| crystal | observed | method | static dielectric constant ε0 |
|---|---|---|---|
| cubic Mg2Ge | static permittivity 21.7 | r2SCAN+D4 | 19.3 |